MgZn3Te2SSe (space group Amm2) was studied in SevenNet-l3i5 (machine-learned potential), where its S-wave velocity of the polycrystalline material equals 2.043 km s⁻¹ and its Debye temperature from elastic constants equals 228.6 K.
Within LDA, La3PdAl3Si2 (space group P-62m) is found to have a density of electronic states g(E) within roughly 0.2 eV on either side of the Fermi level of 0.496 states/eV per atom.
Co3NiGeSi3 (space group R3) was studied in optB86b-vdW, where its density of electronic states g(E) within roughly 0.2 eV on either side of the Fermi level equals 0.394 states/eV per atom.
CaAl2Se4 (space group I422) was studied in r²SCAN (remark: doubtful), where its orientationally averaged effective hole mass (harmonic average) equals 1.007 m_0.
SrCaAuSb (space group F-43m) was studied in r²SCAN, where its ΔE_f equals -1.03 eV/atom.
Within PET-MAD-S 1.6 (machine-learned potential), Zr2Ge (space group P4/nmm) is found to have a volume of 20.4 Å^3/atom.
Within LDA, Li4IrCu (space group I422) is found to have a density of electronic states g(E) within roughly 0.2 eV on either side of the Fermi level of 0.251 states/eV per atom.
MgCd4S5 (space group R3m) was studied in r²SCAN, where its wavenumber of the lowest-lying optical phonon at the Brillouin zone centre (negative if imaginary) equals 29.97 cm^-1.
LuO3 (space group Cmcm) (-1% biaxial strain in the (001) plane) was studied in r²SCAN, where its density of electronic states g(E) within roughly 0.2 eV on either side of the Fermi level equals 1.056 states/eV per atom, its E(ε) − E(0) equals 1.042 meV atom⁻¹ and its average in-plane stress (tensile positive) equals -1.422 GPa.
Within vdW-DF2, Mg2Al2Te4Se (space group P-3m1) ([1-100] axis strained uniaxially by +1%) is found to have a volume of 31.5 Å^3/atom.
In4BiSb3 (space group I4mm) was studied in r²SCAN-L, where its density of electronic states g(E) within roughly 0.2 eV on either side of the Fermi level equals 0.331 states/eV per atom.
anatase titania (space group I4_1/amd) ([100] axis strained uniaxially by +1.5%) was studied in r²SCAN+D3(BJ) (remark: without LO-TO splitting), where its maximum zone-center phonon frequency (no LO-TO splitting) equals 633 cm^-1. Measurements on unstrained TiO2 (anatase, I41/amd) find a highest zone-centre phonon of 639 cm⁻¹ (powder, Raman).